First-principles data

Pb2TaSnO6 (P4/mmm)
functional: LDA
heat of formation: -2.04 eV/atom

LaAlNb2O8 (C2)
functional: GGA-PBEsol
remark: doubtful: it includes the strain energy of another functional's geometry
heat of formation: -2.86 eV/atom

Sr2CuTeO6 (I4/m)
functional: GGA-PBEsol
heat of formation: -1.91 eV/atom

Zn2PdAl (F-43m)
functional: revPBE
heat of formation: -0.32 eV/atom

BaMgC2O6 (R-3m), started as R-3m
functional: GGA-PBE
heat of formation: -2.19 eV/atom
experiment: formation enthalpy = -2351 kJ/mol (powder, 298.15 K, temperature dependence of the solubility product)

BiNiO3 (R3c)
functional: LDA
remark: doubtful: it includes the strain energy of another functional's geometry
heat of formation: -1.12 eV/atom

Hg5SSe3Te (Imm2)
functional: PET-OMat-S (machine-learned potential)
heat of formation: -0.16 eV/atom

cubic InN
functional: GGA-PBE
heat of formation: 0.11 eV/atom
experiment: InN (P63mc): formation enthalpy = -4.8 kcal/mol (298 K)